With SevenNet-l3i5 (machine-learned potential), we obtain for KTlO2 (potassium thallium oxide) (space group R-3m) a lowest optical phonon at the zone centre (negative if imaginary) of 91.90 cm⁻¹.

With DFT-r2SCAN, we obtain for ScNiPdIn intermetallic (space group F-43m) a lowest optical phonon at the zone centre (negative if imaginary) of 103.2 cm⁻¹.

Calculations on IrRhZnGa (space group F-43m) with vdW-DF2 yield a lowest optical phonon at the zone centre (negative if imaginary) of 121.2 cm⁻¹.

Calculations on Sc2Te3 (scandium telluride) (space group R-3c) with PET-MAD-S 1.6 (machine-learned potential) yield a lowest optical phonon at the zone centre (negative if imaginary) of 57.13 cm⁻¹, a mean lattice thermal conductivity at 300 K of 3.692 W/(m K), a lattice thermal conductivity across the c axis at 300 K of 3.104 W/(m K), a lattice thermal conductivity along the c axis at 300 K of 4.869 W/(m K) and a mean lattice thermal conductivity at 300 K with a single isotope of each element of 3.754 W/(m K).

With DFT-PBEsol, we obtain for zinc-blende BP (space group F-43m) (+3% shear strain between [001] and [110]) a lowest optical phonon at the zone centre (negative if imaginary) of 794.1 cm⁻¹, a mean electronic relative permittivity of 9.359, a mean lattice thermal conductivity at 300 K of 483.1 W/(m K), a mean lattice thermal conductivity at 300 K with a single isotope of each element of 542.3 W/(m K) and a long-wavelength refractive index (mean over directions) of 3.059. Experiment gives unstrained BP (F-43m) an electronic permittivity of 7.8 (300 K), a thermal conductivity of 490 W/(m K) (295 K, time-domain thermoreflectance) and a refractive index of 3 (at 632.8 nm, 298 K, Brewster angle).

Calculations on Cd2ZnSe2Te (space group I-4m2) with DFT-r2SCAN yield a lowest optical phonon at the zone centre (negative if imaginary) of 35.33 cm⁻¹.

With DFT-r2SCAN, we obtain for NaAlSe2 (space group C2/c) (+1.6% biaxial strain in the (001) plane, other dimensions held) a lowest optical phonon at the zone centre (negative if imaginary) of 59.32 cm⁻¹.

With DFT-r2SCAN, we obtain for RbIF6 (space group R-3) a lowest optical phonon at the zone centre (negative if imaginary) of -86.65 cm⁻¹, a mean electronic relative permittivity of 2.352, a long-wavelength refractive index (mean over directions) of 1.534 and a birefringence (extraordinary less ordinary index) of 0.027.

Calculations on Ti2FeIr2PdAl2 (space group P-4m2) (+1% biaxial strain parallel to (001)) with DFT-PBEsol yield a lowest optical phonon at the zone centre (negative if imaginary) of 97.66 cm⁻¹.

Calculations on Co2Ni3Ag intermetallic (space group P4/mmm) (+1.5% (001) biaxial strain, out-of-plane dimension fixed) with DFT-r2SCAN yield a lowest optical phonon at the zone centre (negative if imaginary) of 80.70 cm⁻¹.

Calculations on B11 TiAu (space group P4/nmm) (+1.12% shear strain between [110] and [001]) with DFT-r2SCAN yield a lowest optical phonon at the zone centre (negative if imaginary) of 100.0 cm⁻¹.

With DFT-r2SCAN, we obtain for Ru3Al2Sn intermetallic (space group P-3m1) (in the Fe3Al2Sn lattice) a lowest optical phonon at the zone centre (negative if imaginary) of 151.7 cm⁻¹.

With r2SCAN+D3(BJ), we obtain for Sc2GaAl2N5 (space group R3m) a lowest optical phonon at the zone centre (negative if imaginary) of 118.0 cm⁻¹, a mean electronic relative permittivity of 7.260 and a long-wavelength refractive index (mean over directions) of 2.695.

With PET-MAD-S 1.6 (machine-learned potential), we obtain for MoAg2 intermetallic (space group R-3m) a lowest optical phonon at the zone centre (negative if imaginary) of 36.80 cm⁻¹.

With MACE-MPA-0 (machine-learned potential), we obtain for Hf3CN (space group R3m) a lowest optical phonon at the zone centre (negative if imaginary) of 81.21 cm⁻¹.

With DFT-PBEsol, we obtain for SrTiF6 (strontium titanium fluoride) (space group R-3m) (-2.25% (0001) biaxial strain, out-of-plane dimension fixed) a lowest optical phonon at the zone centre (negative if imaginary) of -63.57 cm⁻¹, a mean electronic relative permittivity of 2.741, a long-wavelength refractive index (mean over directions) of 1.656 and a birefringence (extraordinary less ordinary index) of 0.042.

Calculations on Ti3Mo2 intermetallic (space group R-3m) (-1% biaxial strain parallel to (0001)) with DFT-r2SCAN yield a lowest optical phonon at the zone centre (negative if imaginary) of 148.5 cm⁻¹.

With DFT-PBEsol, we obtain for Pb5S2Se2Te (space group R3m) a lowest optical phonon at the zone centre (negative if imaginary) of 31.00 cm⁻¹, a mean lattice thermal conductivity at 300 K of 1.109 W/(m K), a lattice thermal conductivity across the c axis at 300 K of 1.103 W/(m K), a lattice thermal conductivity along the c axis at 300 K of 1.121 W/(m K) and a mean lattice thermal conductivity at 300 K with a single isotope of each element of 1.110 W/(m K).

With MACE-MPA-0 (machine-learned potential), we obtain for Zr4GaSnN2 (zirconium gallium tin nitride) (space group P-6m2) a lowest optical phonon at the zone centre (negative if imaginary) of 70.40 cm⁻¹.

Calculations on Cs2Li2ThO4 (cesium lithium thorium oxide) (space group C2/m) with MACE-MPA-0 (machine-learned potential) yield a lowest optical phonon at the zone centre (negative if imaginary) of 40.71 cm⁻¹.

With MACE-MPA-0+D3(BJ) (machine-learned potential), we obtain for InGa7Se6S2 (space group P3m1) (uniaxial ε_[11-20] = +2%, ε⊥ = 0) a lowest optical phonon at the zone centre (negative if imaginary) of 10.81 cm⁻¹.

Calculations on BaPbNb2O6 (barium lead niobium oxide) (space group Fm-3m) (7.5 GPa) with AM05 yield a lowest optical phonon at the zone centre (negative if imaginary) of 62.56 cm⁻¹.

With MACE-MPA-0 (machine-learned potential), we obtain for Ga4NP2Sb (space group P3m1) (uniaxial [1-100] strain of -1%) a lowest optical phonon at the zone centre (negative if imaginary) of 40.98 cm⁻¹.

Calculations on Sc6As2PSe3 (space group C2/m) (uniaxial [100] strain of +2.4%) with DFT-HSE06 yield a lowest optical phonon at the zone centre (negative if imaginary) of 96.73 cm⁻¹.